Crystal & Space group & Case & observed & Functional & Remark & Result \\
\hline
Zr$_2$TiSiO$_8$ & Cmmm, orthorhombic & ε_[100] = -3%, uniaxial & - & DFT (PBE) & - & volume 11.0 Å³ per atom \\
Pt2SiO4 & Fd-3m & - & - & PET-OMat-S (machine-learned potential) & - & C$_{11}$ 102.1 GPa; C$_{12}$ 201.4 GPa; C$_{44}$ 2.78 GPa \\
Li2TaNbO6 & R-3 & +1.5% uniaxial strain along [1-100] & - & DFT (PBE) & - & length of lattice vector a 5.267 Å; lattice parameter c 13.79 Å; density 5.820 g cm⁻³; ⟨d$_{NN}$⟩ 2.000 Å; distance from oxygen to the closest atom in its first coordination shell 1.991 Å; largest O–ligand distance in the first coordination shell 2.040 Å \\
In$_2$SeS & P-6m2, hexagonal & - & - & PBE+D3 & - & CBM effective mass 0.10 m_0 \\
AgCuAl$_2$ & P4/mmm, tetragonal & fixed NiCuAl$_2$ cell & - & DFT (PBE) & - & ⟨d$_{NN}$⟩ 2.509 Å; average Ag-site bond length (8 nearest neighbors) 2.621 Å \\
ScLa$_2$AlO$_6$ & R3, rhombohedral & - & - & DFT (PBE) & - & m$_h$* (harmonic average over directions) 1.963 m_0; G$_{VRH}$ 48.16 GPa; polycrystalline Young's modulus (Hill) 127.7 GPa; C$_{11}$ 239.1 GPa; C$_{12}$ 100.8 GPa \\
GaAl$_3$N$_4$ & Pm, monoclinic & +2% (010) biaxial strain & - & DFT (PBEsol) & - & m$_h$* (harmonic average over directions) 0.646 m_0; elastic strain energy 10.56 meV/atom; ⟨σ$_∥$⟩ (tension positive) 7.828 GPa \\
cubic diamond (C) & - & at a pressure of 4 GPa & C (diamond, Fd-3m) at ambient pressure: highest zone-centre phonon 1333 cm⁻¹ (single crystal, confocal micro-Raman) & DFT (PBE) & without LO-TO splitting & highest optical phonon frequency at Γ 1302 cm^-1 \\
purple plague (AuAl2) & Fm-3m & -1% uniaxial strain along [111] & unstrained AuAl2 (Fm-3m): volume 18.00 Å³/atom (diffraction) & r2SCAN meta-GGA & - & volume 18.0 Å³ per atom \\
HfNbTiN3 & P3m1 & - & - & PET-OMat-S (machine-learned potential) & - & softest optical mode frequency at q = 0 (negative if unstable) 112.4 cm^-1 \\
Pb2HfGeN4 & Cm & +3% uniaxial strain along [100] & - & GLLB-SC & - & CBM effective mass 0.59 m_0 \\
CsCeO2 & P4/mmm & +1% uniaxial strain along [001] & - & r2SCAN meta-GGA & doubtful: the run may have ended in a false, metastable or unconverged electronic or spin state & near-Fermi-level density of states (DOS, window half-width ≈ 0.2 eV) 0.912 states/eV per atom; average v$_F$ 1.501 10⁵ m/s; spin polarization near the Fermi level 74.37 %; maximum local spin moment 0.331 μB \\